{"compound": "rock-salt CaS", "system": "uniaxially strained by +2% along [001]", "method": "WC", "remark": "doubtful", "mean electron effective mass [electron masses]": 0.41}
{"compound": "zinc-blende CdSe", "space_group": "F-43m", "method": "rSCAN", "mean electron effective mass [electron masses]": 0.09, "experimental value": "CdSe (F-43m): electron mass 0.119 m_e (film, doped, 10.5 nm, 4.2 K, cyclotron resonance)"}
{"compound": "rock-salt SrTe", "space_group": "Fm-3m", "system": "+0.8% biaxial strain in the (001) plane", "method": "GLLB-SC", "remark": "doubtful", "mean electron effective mass [electron masses]": 0.37}
{"compound": "CuAu-ordered AlGaN2", "space_group": "P-4m2, No. 115", "system": "+0.8% (001) biaxial strain", "method": "PBEsol", "mean electron effective mass [electron masses]": 0.25}
{"compound": "CuPt-ordered GaInP2", "space_group": "R3m, No. 160", "method": "PBEsol", "mean electron effective mass [electron masses]": 0.08, "experimental value": "GaInP2 (partially ordered, R3m): electron mass 0.08 m_e (film, from linear shift of interface free-electron to acceptor line in GaAs/GaInP2 heterostructure, magneto-photoluminescence)"}
{"compound": "ZrSiC2", "space_group": "P3m1, No. 156", "method": "PBEsol", "remark": "doubtful", "mean electron effective mass [electron masses]": 0.24}
{"compound": "t-ZrO2", "method": "mBJ", "mean electron effective mass [electron masses]": 0.99}
{"compound": "Al2InSbAs2", "space_group": "I-4m2, No. 119", "method": "LDA", "mean electron effective mass [electron masses]": 0.07}
{"compound": "zinc-blende ZnS", "system": "uniaxially strained by -1.5% along [001]", "method": "PBEsol", "mean electron effective mass [electron masses]": 0.17, "experimental value": "unstrained ZnS (zincblende, F-43m): electron mass 0.34 m_e (average mass at zone centre)"}
{"compound": "Mg2ZnO3", "space_group": "I4/mmm", "system": "+2.25% biaxial strain in the (001) plane", "method": "PBE", "mean electron effective mass [electron masses]": 0.28}
{"compound": "zinc-blende ZnSe", "system": "uniaxially strained by -2% along [001]", "method": "rSCAN", "mean electron effective mass [electron masses]": 0.13, "experimental value": "unstrained ZnSe (F-43m): electron mass 0.16 m_e (zone-centre band edge, estimated for 0 K)"}
{"compound": "B6Sb5As", "space_group": "Cm, No. 8", "method": "PBEsol", "remark": "doubtful", "mean electron effective mass [electron masses]": 0.30}
{"compound": "B1 SrS", "system": "uniaxially strained by +0.5% along [001]", "method": "optB86b-vdW", "remark": "doubtful", "mean electron effective mass [electron masses]": 0.41}
{"compound": "BN", "space_group": "F-43m", "system": "+0.5% biaxial strain in the (111) plane", "method": "PW91", "mean electron effective mass [electron masses]": 0.39}
{"compound": "K4ICl3", "space_group": "Pm-3m, No. 221", "method": "PBE+D3(BJ)", "mean electron effective mass [electron masses]": 0.42}
{"compound": "Mg2CaSb2", "space_group": "P-3m1, No. 164", "method": "LDA", "mean electron effective mass [electron masses]": 0.29}